First-principles data

## Pb4SSe2Te (R3m), +1% biaxial strain in the (0001) plane
GFN1-xTB (tight binding) results
average volume per atom: 26.3 Å3/atom

## O2PtS2Sr2 (Imm2), at 6 GPa
PBE results
average volume per atom: 18.0 Å3/atom

## Ge2PbSn (R3m)
revTPSS results
average volume per atom: 30.6 Å3/atom

## rock-salt NTi (Fm-3m), +2% uniaxial strain along [001]
PBE+D3(BJ)-ATM results
average volume per atom: 9.5 Å3/atom
experiment: unstrained NTi (Fm-3m): volume = 9.49 Å³/atom (diffraction)

## AsCuPb (P42/mmc)
PBEsol results
average volume per atom: 25.8 Å3/atom

## Fe8Co7Ni (P4/mmm)
MEAM (force field) results
average volume per atom: 11.7 Å3/atom

## HoB2 (P6/mmm), -1% biaxial strain in the (0001) plane
r2SCAN results
average volume per atom: 11.7 Å3/atom
experiment: unstrained HoB2 (P6/mmm): volume = 11.85 Å³/atom (diffraction)

## MgZnO2 (P3m1)
MACE-MPA-0 (machine-learned potential) results
average volume per atom: 12.3 Å3/atom

## YBaCuFeO5 (P4mm), -1.5% uniaxial strain along [001]
LDA results
average volume per atom: 11.8 Å3/atom

## wurtzite OZn (P63mc), +0.5% uniaxial strain along [11-20]
PBEsol results
average volume per atom: 11.9 Å3/atom
experiment: unstrained OZn (P63mc): volume = 11.80 Å³/atom (diffraction)

## CoFe2Pd (Pmmm)
PET-OMat-S (machine-learned potential) results
average volume per atom: 12.8 Å3/atom

## AlSb (P63/mmc)
PBEsol results
average volume per atom: 23.1 Å3/atom
experiment: AlSb (F-43m): volume = 28.86 Å³/atom (diffraction)